Sr3ZnCoO6 (R-3c): theory against experiment

Volume: calculated: r²SCAN+U 12.88 Å³/atom; r²SCAN 12.85 Å³/atom | lab: 13.04 Å³/atom (295 K, diffraction)
Lattice constant a: calculated: r²SCAN 9.499 Å | lab: 9.552 Å (K4CdCl6 type); 9.552 Å (295 K, diffraction)
Lattice constant c: calculated: r²SCAN 10.81 Å | lab: 10.888 Å (K4CdCl6 type)